## Li₂PtH₆ in No. 225, Ga substitutional on Pt (Ga_Pt), 1 out of 8
r²SCAN results
unit-cell edge length a: 6.677 Å
average distance from the dopant site to its 6 nearest neighbors: 1.706 Å
volume change per atom: -0.638 %

## MgCd₃Se₃Te in No. 156, As substitutional on Se (As_Se) (site 3 of 3), 1 out of 12
r²SCAN results
unit-cell edge length a: 4.363 Å
unit-cell parameter c: 14.43 Å
average distance from the dopant site to its 4 nearest neighbors: 2.586 Å
volume change per atom: -0.335 %

## Mg2SiO4 in P-3m1, Zr substituting for Mg (site 1 of 2), 1 in 8
r²SCAN results
unit-cell edge length a: 6.083 Å
unit-cell parameter c: 4.745 Å
average distance from the dopant site to its 6 nearest neighbors: 2.298 Å
volume change per atom: 4.770 %

## Pb₃O₄ in No. 135, Sb substitutional on Pb (Sb_Pb) (6-fold site), 1 out of 12
r²SCAN results
unit-cell edge length a: 8.887 Å
unit-cell parameter c: 6.651 Å
average distance from the dopant site to its 6 nearest neighbors: 2.009 Å
volume change per atom: -0.074 %

## K2MnSe2 in Ibam, Cu substituting for Mn, 1 in 6
r²SCAN results
remark: not the ground state
unit-cell edge length a: 7.073 Å
unit cell dimension b: 13.23 Å
unit-cell parameter c: 6.422 Å
average distance from the dopant site to its 4 nearest neighbors: 2.494 Å
volume change per atom: -1.778 %

## SrCoRuGe₂ in No. 119, Ir substitutional on Co (Ir_Co), 1 out of 5
r²SCAN results
unit-cell edge length a: 4.176 Å
unit-cell parameter c: 10.63 Å
average distance from the dopant site to its 4 nearest neighbors: 2.464 Å
volume change per atom: 0.753 %

## Pt₂Zn₃Ge₂ in No. 194
r²SCAN results
unit-cell edge length a: 4.209 Å
unit-cell parameter c: 15.09 Å

## TaNi₁₄Ga in No. 123, Pd substitutional on Ni (Pd_Ni) (site 1 of 5), 1 out of 28
r²SCAN results
unit-cell edge length a: 5.030 Å
unit-cell parameter c: 7.080 Å
average distance from the dopant site to its 12 nearest neighbors: 2.545 Å
volume change per atom: 1.284 %

## MgPtSn in No. 189
r²SCAN results
unit-cell edge length a: 7.389 Å
unit-cell parameter c: 3.648 Å
ρ: 9.765 g cm⁻³
⟨dNN⟩: 2.766 Å
shortest nearest-neighbor distance: 2.697 Å

## beta-HgS, Zn substitutional on Hg (Zn_Hg), dopant: Zn, 3.7%
r²SCAN results
unit-cell edge length a: 5.909 Å
average distance from the dopant site to its 4 nearest neighbors: 2.371 Å
volume change per atom: -0.981 %

## Hg4ZnSe5 in I-4m2
r²SCAN results
unit-cell edge length a: 4.273 Å
unit-cell parameter c: 30.75 Å

## SnGe₆ in No. 2, Al substitutional on Sn (Al_Sn), 1 out of 4
GGA-PBEsol results
unit-cell edge length a: 4.047 Å
unit cell dimension b: 9.182 Å
unit-cell parameter c: 10.02 Å
average distance from the dopant site to its 4 nearest neighbors: 2.511 Å
volume change per atom: -1.689 %

## InPS3Se in P1, Tl substituting for In, 16.7% Tl
HSE results
unit-cell edge length a: 5.825 Å
unit cell dimension b: 5.938 Å
unit-cell parameter c: 6.149 Å
average distance from the dopant site to its 4 nearest neighbors: 2.592 Å
volume change per atom: 0.444 %

## Mg₂Sn₂GeO₈ in No. 12
r²SCAN results
unit-cell edge length a: 11.67 Å
unit cell dimension b: 3.095 Å
unit-cell parameter c: 9.843 Å

## Co4Ag5Cu3 in P3m1, Fe substituting for Co (next to 9 Co and 3 Cu), 25% Fe
GGA-PBEsol results
unit-cell edge length a: 2.677 Å
unit-cell parameter c: 26.07 Å
average distance from the dopant site to its 12 nearest neighbors: 2.590 Å
volume change per atom: 0.604 %

## ZrPd₆Bi in No. 123, Pb substitutional on Bi (Pb_Bi), 1 out of 4
r²SCAN results
unit-cell edge length a: 4.039 Å
unit-cell parameter c: 8.134 Å
average distance from the dopant site to its 12 nearest neighbors: 2.901 Å
volume change per atom: -0.310 %

## Hf₃VS₈ in No. 10
r2SCAN+D3(BJ) results
unit-cell edge length a: 6.153 Å
unit cell dimension b: 3.556 Å
unit-cell parameter c: 11.62 Å

## rutile NiF₂, In substitutional on Ni (In_Ni), 1 out of 8
r²SCAN results
unit-cell edge length a: 4.724 Å
unit-cell parameter c: 3.122 Å
average distance from the dopant site to its 6 nearest neighbors: 2.112 Å
volume change per atom: 5.304 %

## Y₃ZnGa₂ in No. 164
r²SCAN results
unit-cell edge length a: 5.039 Å
unit-cell parameter c: 12.35 Å

## LaMnAl₁₁ in No. 2, Zn substitutional on Al (Zn_Al) (next to 10 Al), 1 out of 22
r²SCAN results
unit-cell edge length a: 5.202 Å
unit cell dimension b: 6.860 Å
unit-cell parameter c: 7.063 Å
average distance from the dopant site to its 10 nearest neighbors: 2.750 Å
volume change per atom: -0.638 %

## BaPtAuBi₂ in No. 11
r²SCAN results
unit-cell edge length a: 5.032 Å
unit cell dimension b: 4.962 Å
unit-cell parameter c: 11.04 Å
ρ: 11.42 g cm⁻³
⟨dNN⟩: 2.925 Å
lattice angle β of the conventional cell: 91.47 °

## Ga8PAs7 in P2, In substituting for Ga (site 3 of 4), 1 in 16
r²SCAN results
unit-cell edge length a: 8.011 Å
unit cell dimension b: 5.667 Å
unit-cell parameter c: 8.960 Å
average distance from the dopant site to its 4 nearest neighbors: 2.584 Å
volume change per atom: 1.474 %

## Ag₃AsO₄ in No. 218, Ga substitutional on As (Ga_As), 1 out of 4
r²SCAN results
unit-cell edge length a: 6.096 Å
average distance from the dopant site to its 4 nearest neighbors: 1.851 Å
volume change per atom: -2.104 %

## La₄RhIn in No. 15, Al substitutional on In (Al_In), 1 out of 4
r²SCAN results
unit-cell edge length a: 9.011 Å
unit cell dimension b: 14.55 Å
unit-cell parameter c: 6.251 Å
average distance from the dopant site to its 10 nearest neighbors: 3.445 Å
volume change per atom: -1.012 %

## In4Ga3As4Sb3 in R3m, Te substituting for As (next to 4 Ga), 8.33% Te
r²SCAN results
unit-cell edge length a: 4.373 Å
unit-cell parameter c: 74.36 Å
volume change per atom: 1.839 %

## RaB₂SnO₆ in No. 148
HSE results
unit-cell edge length a: 5.067 Å
unit-cell parameter c: 18.05 Å

## Cu₂CdGeSe₄ in No. 7
r²SCAN results
unit-cell edge length a: 6.635 Å
unit cell dimension b: 6.987 Å
unit-cell parameter c: 10.38 Å

## Pb₆SnS₇ in No. 148, Cl substitutional on S (Cl_S) (next to 6 Pb), 1 out of 28
r²SCAN results
unit-cell edge length a: 11.17 Å
unit-cell parameter c: 10.33 Å
average distance from the dopant site to its 6 nearest neighbors: 3.137 Å
volume change per atom: 0.720 %

## CaCd2P2 in P-3m1
r²SCAN results
unit-cell edge length a: 4.291 Å
unit-cell parameter c: 7.047 Å
expt.: a = 4.277, c = 7.031 Å (diffraction)

## rhombohedral BiAlO₃ in No. 161, Cr substitutional on Bi (Cr_Bi), 1 out of 8
r²SCAN results
unit-cell edge length a: 5.331 Å
unit-cell parameter c: 13.27 Å
average distance from the dopant site to its 6 nearest neighbors: 2.136 Å
volume change per atom: -1.804 %

## Ta₂VO₆ in No. 136, Te substitutional on Ta (Te_Ta), 1 out of 8
r²SCAN results
remark: not the ground state
unit-cell edge length a: 4.760 Å
unit-cell parameter c: 9.257 Å
average distance from the dopant site to its 6 nearest neighbors: 2.148 Å
volume change per atom: 1.088 %

## LaAu5 in P6/mmm
r²SCAN results
unit-cell edge length a: 5.581 Å
unit-cell parameter c: 4.692 Å